Calculated properties

| Crystal | Symmetry | System | Method | Atomic volume [Å³ per atom] | lab value |
|---|---|---|---|---|---|
| Ti2Pt2GeSi | P-4m2 | -1.2% biaxial strain in the (001) plane | DFT-r2SCAN | 17.0 | - |
| Mg3TeS2 | Cmc21 | - | AM05 | 26.5 | - |
| CuLiS | F4̄3m | - | DFT-HSE06 | 14.3 | - |
| Ge₄O₉Sn | C2 | - | MACE-MPA-0 (machine-learned potential) | 13.3 | - |
| La₃MnN | P4/mmm | - | DFT-PBEsol | 22.7 | - |
| In4As3Sb | R3m | - | DFT-HSE06 | 30.1 | - |
| Al₂InLaN₄ | I4̄ | - | MS1 | 13.9 | - |
| AgCl₃Na₂ | Immm | +2% biaxial strain in the (001) plane | DFT-PBEsol | 21.7 | - |
| Br₂GeI | C2/m | at 2 GPa | HSE06+D3 | 33.6 | - |
| Sr2AsBr | R-3m | +3.6% biaxial strain in the (0001) plane | mBEEF | 35.5 | - |
| CuAu-type copper indium sulfide | - | +1% biaxial strain in the (100) plane | DFT-HSE06 | 21.8 | unstrained CuInS2 (I-42d): volume = 21.22 Å³/atom (diffraction) |
| AlTa₃ | Cmcm | - | SevenNet-l3i5 (machine-learned potential) | 17.6 | - |